At the WC level, Rb2AuI (Cmcm) (remark: without LO-TO splitting) shows a highest zone-center phonon of 104 cm⁻¹.
According to HSE06 hybrid DFT, tetragonal beryllium mercury sulfide BeHg3S4 (I-42m) (-0.5% biaxial strain in the (001) plane) has a calculated smallest direct gap of 1.387 eV, an energy relative to the unstrained cell of 0.257 meV/atom and a mean in-plane stress, positive in tension of -0.369 GPa.
At the r2SCAN-L level, NiCu2Sn (P4/mmm) shows a volume of 14 Å³ per atom. As measured, NiCu2Sn (Fm-3m) has a volume of 13.26 Å³/atom (diffraction).
At the DFT-LDA level, rhombohedral zinc metasilicate (R3c) shows a volume of 8 Å³ per atom. In the lab, ZnSiO3 (C2/c) shows a volume of 11.05 Å³/atom (diffraction).
At the MACE-MPA-0 (machine-learned potential) level, CsBe4P3 (P4/mmm) shows an elastic constant C44 of 36.24 GPa, a Poisson's ratio (Hill average) of 0.235, a longitudinal speed of sound in a polycrystal of 5.847 km/s, a transverse speed of sound in a polycrystal of 3.442 km/s and an elastic Debye temperature of 441.7 K.
According to B3PW91, orthorhombic YGaBAs3 (C2221) has a calculated band gap of 1.2 eV.
According to r2SCAN meta-GGA, trigonal hafnium niobium molybdenum nitride HfNbMo2N4 (P3m1) has a formation energy of -0.9 eV per atom.
At the HISS level, monoclinic silicon(IV) oxide (C2) (-0.8% biaxial strain in the (010) plane) shows a lowest optical phonon at the zone centre (negative if imaginary) of 31.82 cm⁻¹.